Task: estimate the GGA-PBE result for monoclinic O<sub>7</sub>Si<sub>2</sub>Y<sub>2</sub> (space group P2<sub>1</sub>/m).
Answer: calculated direct band gap 5.575 eV

Q: What does PET-OMat-S (machine-learned potential) give for orthorhombic Co<sub>12</sub>NbTi<sub>3</sub> (space group Cmmm)?
A: The incompressibility is 186 GPa.

Q: What does HSE give for monoclinic PbSe<sub>8</sub>Ta<sub>2</sub>Zr (space group Cm)?
A: The calculated direct band gap is 1.074 eV.

Task: estimate the GGA-PBEsol result for KLaTi2O6 (space group Amm2) (+2% uniaxial strain along [100]).
Answer: a-axis length 7.961 Å, b-axis length 5.466 Å, c lattice constant 5.466 Å, volumetric mass density 5.163 g/cm3, average distance from each atom to its closest neighbor 2.097 Å and shortest Ti–X distance (X in the first shell) 1.928 Å

Q: What does HSEsol give for a 2D form of In<sub>2</sub>S<sub>2</sub>Sb<sub>2</sub>SeTe<sub>3</sub> (on the lattice of Bi2Sb2SeS2Te3)?
A: The calculated bandgap energy is 0.00 eV.

Q: What does GGA-PBE give for tetragonal Ca<sub>2</sub>O<sub>6</sub>SnTi (space group P4/mmm)?
A: The m<sub>e</sub>* is 0.67 m₀.

Task: estimate the GGA-PBE result for CoPtGeSi (space group P21) (-2.4% uniaxial strain along [100]).
Answer: a-axis length 4.762 Å, b-axis length 4.618 Å, c lattice constant 5.076 Å, volumetric mass density 10.67 g/cm3, average distance from each atom to its closest neighbor 2.399 Å and shortest Pt–X distance (X in the first shell) 2.398 Å

Q: What does LDA give for a 2D form of AlBP<sub>2</sub>?
A: The lowest optical phonon frequency at Γ (imaginary shown as negative) is -75.14 cm^-1.

Q: What does MACE-MPA-0+D3(BJ) (machine-learned potential) give for tetragonal Al<sub>2</sub>BiLuO<sub>6</sub> (space group P4/mmm) (at 2.5 GPa)?
A: The mean atomic volume is 10.1 Å³/atom.

Task: estimate the revPBE result for cubic CoGeMnNi (space group F-43m) (on the lattice of MnRhNiGe).
Answer: magnetization M 1.32 μB/atom
Experiment gives unstrained CoGeMnNi (alloy, Fm-3m) a saturation moment per atom of 1.025 μB (5 K, magnetisation isotherm to 50 kOe).

Task: estimate the PET-OMAD-S (machine-learned potential) result for ZnIn2Se4 (space group I-4) (-2% biaxial strain in the (001) plane).
Answer: elastic strain energy 3.348 meV/atom and ⟨σ<sub>∥</sub>⟩ (tension positive) -1.050 GPa

Q: What does LDA give for SrNbO3 (space group P4/mbm) (-0.8% uniaxial strain along [001])?
A: The density of states within about 0.2 eV of the Fermi energy is 0.241 states/eV per atom, the elastic strain energy is 0.773 meV/atom and the uniaxial stress (+ tensile, − compressive) is -2.548 GPa.

Task: estimate the GGA-PBEsol result for orthorhombic GeO<sub>8</sub>Sn<sub>3</sub> (space group Cmmm) (+2% uniaxial strain along [010]).
Answer: hole effective mass (harmonic mean over directions) 1.440 m₀, elastic strain energy 4.575 meV/atom and uniaxial stress (+ tensile, − compressive) 6.676 GPa

Task: estimate the GGA-PBEsol result for monoclinic AsGa<sub>2</sub>P (space group Cm) (-1.6% uniaxial strain along [001]).
Answer: mean atomic volume 21.2 Å³/atom

Task: estimate the BLYP result for tetragonal AsBaPSn<sub>2</sub> (space group P4mm) (on the lattice of BaZn2PAs).
Answer: density of states within about 0.2 eV of the Fermi energy 0.805 states/eV per atom

Task: estimate the GGA-PBEsol result for cubic InNaO (space group F-43m).
Answer: mean atomic volume 18.0 Å³/atom